| Formula | Space group | Case | Theory | Result | expt. |
|---|---|---|---|---|---|
| PbMgO2 | P4mm | - | HSE06@PBE | calculated E_g 2.68 eV | - |
| chalcopyrite GaCuSe2 | I-42d | biaxially strained by -0.75% in the (001) plane | LDA | lattice parameter a 5.482 Å; unit cell dimension c 11.10 Å; theoretical density 5.798 g cm⁻³; mean nearest-neighbor separation 2.368 Å; minimum distance from Se to its nearest neighbors 2.351 Å; distance from Se to its farthest first-shell neighbor 2.417 Å | unstrained GaCuSe2 (I-42d): a = 5.618 Å; unstrained GaCuSe2 (chalcopyrite, I-42d): density 5.56 g/cm³ |